Rb2Na4P6O18·6H2O (P-1): theory against experiment

Volume
- calculated, r2SCAN meta-GGA: 11.76 Å³/atom
- experiment: 11.93 Å³/atom (diffraction)